Computed values

At the r2SCAN level, Mg7Pb (P-6m2) shows a compression modulus of 41 GPa.

At the PET-OMat-S (machine-learned potential) level, TiPd2CoSi4 (Pm) shows a compression modulus of 126 GPa.

At the r2SCAN level, Nb4Fe2NiPtSn4 (I-4) shows a compression modulus of 167 GPa.

At the MACE-MPA-0 (machine-learned potential) level, Rh4PdSi2 (R-3m) shows a compression modulus of 194 GPa.

According to PBEsol, K2TeO4 (I4/mmm) (at the lattice parameters of Rb2TeO4) has a compression modulus of 25 GPa.

At the PBEsol level, tetragonal LaVO4 shows a compression modulus of 116 GPa. Measurements on LaVO4 (I41/amd) find a bulk modulus of 93 GPa (nanostructure, high-pressure XRD).

According to r2SCAN, Hf4Mn (I4/m) (at the lattice parameters of Ta4Mn) has a compression modulus of 204 GPa.

At the PET-OMat-S (machine-learned potential) level, V5NiSi2 (P-4m2) shows a compression modulus of 180 GPa.

At the SevenNet-l3i5 (machine-learned potential) level, BaY2O2 (I4/mmm) (remark: doubtful: it relaxed to a cell whose proportions differ from the given one's by over 8%) shows a compression modulus of 82 GPa.

According to PET-OMAD-S (machine-learned potential), Ga7PAs2Sb4 (R3m) has a compression modulus of 55 GPa.

At the LDA level, NiMg3 (Pm-3m) shows a compression modulus of 67 GPa.

According to PET-MAD-S 1.6 (machine-learned potential), GeAl2S4 (C2/m) has a compression modulus of 66 GPa.

According to PBEsol, Hf2PtNiGe2 (R3m) (on the lattice of Ti2PtNiGe2) has a compression modulus of 241 GPa.

At the PET-OMat-S (machine-learned potential) level, BaAuN (C2/c) shows a compression modulus of 41 GPa.

At the PET-OMat-S (machine-learned potential) level, Mg4Hg3S6Se (R3m) shows a compression modulus of 51 GPa.

According to r2SCAN, Li2MgCdSb2 (P-4m2) has a compression modulus of 41 GPa.

At the PBEsol level, KBaSb (F-43m) shows a compression modulus of 21 GPa.

According to LDA, CsMg4PAs2 (P4/mmm) has a compression modulus of 33 GPa.

According to PET-OMat-S (machine-learned potential), CrPt4 (P-1) has a compression modulus of 210 GPa.

According to SevenNet-0 (machine-learned potential), AuAgBr5 (C2/m) has a compression modulus of 8 GPa.

According to r2SCAN, Mo3Pd (Pm-3n) has a compression modulus of 262 GPa.

According to PET-OMat-S (machine-learned potential), Ca2NiZn2 (Immm) has a compression modulus of 45 GPa.

According to MACE-MPA-0 (machine-learned potential), InAl4PSb4 (R3m) has a compression modulus of 52 GPa.

At the MACE-MPA-0 (machine-learned potential) level, CaS2 (C2/c) shows a compression modulus of 47 GPa.